Simulation summary

Within PET-MAD-S 1.6 (machine-learned potential), TiMoN₂ (P3m1, #156) is found to have a compression modulus of 287 GPa.
Within GGA-PBEsol, zinc-blende gallium(III) antimonide is found to have a compression modulus of 51 GPa. In the lab, GaSb (F-43m) shows a bulk modulus of 56 GPa (polycrystal, 298 K).
Fe3Pd4Pt (I4/mmm) was studied in EAM (force field), where its compression modulus equals 184 GPa.
Cd₃SSeTe (Cm, #8) was studied in PET-OMAD-S+D3(BJ) (machine-learned potential), where its compression modulus equals 54 GPa.
PtGeNi2Si4 (P2/m) was studied in SevenNet-l3i5 (machine-learned potential), where its compression modulus equals 141 GPa.
Within PET-MAD-S 1.6+D3(BJ) (machine-learned potential), BaZnSbF (P4/nmm, #129) is found to have a compression modulus of 47 GPa.
Within PET-OMAD-S (machine-learned potential), LiRuZn₂ (Fm-3m, #225) is found to have a compression modulus of 121 GPa.
B32 LiGa was studied in GGA-PBEsol, where its compression modulus equals 48 GPa.
Ge₂SnN₄ (P2₁/m, #11) was studied in PET-MAD-S 1.6 (machine-learned potential), where its compression modulus equals 161 GPa.
Within GGA-PBEsol, SrCdAsBr (Pmm2, #25) is found to have a compression modulus of 20 GPa.
SrCaAsBr (Pmm2) (on the lattice of SrCaAsI) was studied in rev-vdW-DF2, where its compression modulus equals 15 GPa.
RuNi₃Ge₃Si (Pm, #6) was studied in SevenNet-0 (machine-learned potential) (remark: doubtful: it relaxed to a cell whose proportions differ from the given one's by over 8%), where its compression modulus equals 147 GPa.
B₄N₃P (P-6m2, #187) was studied in GFN1-xTB (tight binding) (remark: doubtful: it relaxed to a cell whose proportions differ from the given one's by over 8%), where its compression modulus equals 119 GPa.
Within GGA-PBEsol, HgCd4S5 (R3m) is found to have a compression modulus of 61 GPa.
lanthanum gallium oxide (LaGaO₃) (Pm-3m, #221) was studied in MACE-MPA-0+D3(BJ) (machine-learned potential), where its compression modulus equals 198 GPa. As measured, LaGaO3 (Pnma) has a bulk modulus of 165 GPa (second-order Birch-Murnaghan fit to published V-P data).
MgCdCu₂O₄ (P3m1, #156) was studied in PET-OMat-S (machine-learned potential), where its compression modulus equals 111 GPa.
Within PBEsol+D3(BJ), ordered Cd₀.₈Mg₀.₂Se (I-4m2, #119) is found to have a compression modulus of 56 GPa.
Within r²SCAN, Al4Bi2AsSb (P-42m) is found to have a compression modulus of 54 GPa.
Within r²SCAN, wurtzite Si₀.₅Ge₀.₅ is found to have a compression modulus of 85 GPa.
Hg6SSe4Te (P3m1) (on the lattice of Cd6SSe4Te) was studied in GGA-PBE, where its compression modulus equals 48 GPa.
PbGe (F-43m, #216) was studied in GGA-PBE, where its compression modulus equals 35 GPa.
Within SevenNet-l3i5 (machine-learned potential), CuInSn (P3m1, #156) is found to have a compression modulus of 54 GPa.
CrNi₂B₃ (Amm2, #38) was studied in MACE-MPA-0 (machine-learned potential), where its compression modulus equals 237 GPa.
Within PET-OMat-S (machine-learned potential), RuRhTi₂ (P4/mmm, #123) is found to have a compression modulus of 190 GPa.
Within PET-OMAD-S (machine-learned potential), Li₆InAuS₄ (R-3, #148) is found to have a compression modulus of 28 GPa.
Within PET-OMat-S (machine-learned potential), IrRu₂Ni (P-6m2, #187) is found to have a compression modulus of 276 GPa.
ordered Sn₀.₅Ge₀.₅ (P6₃/mmc, #194) was studied in LDA, where its compression modulus equals 60 GPa.
GeSc₄Te₇ (P-3m1, #164) was studied in rev-vdW-DF2, where its compression modulus equals 33 GPa.
Within PET-MAD-S 1.6 (machine-learned potential), Mg₂Cd₄S₃Se₃ (P3m1, #156) is found to have a compression modulus of 54 GPa.
rock-salt scandium(III) nitride was studied in GGA-PBE, where its compression modulus equals 199 GPa. In the lab, it shows a bulk modulus of 221 GPa (powder, synchrotron XRD in a diamond anvil cell to 53.9 GPa).
Ti2HfCN2 (Immm) was studied in PET-OMat-S (machine-learned potential), where its compression modulus equals 247 GPa.
Within MACE-MPA-0 (machine-learned potential), SnGe₃Si₂N₈ (Pm, #6) is found to have a compression modulus of 163 GPa.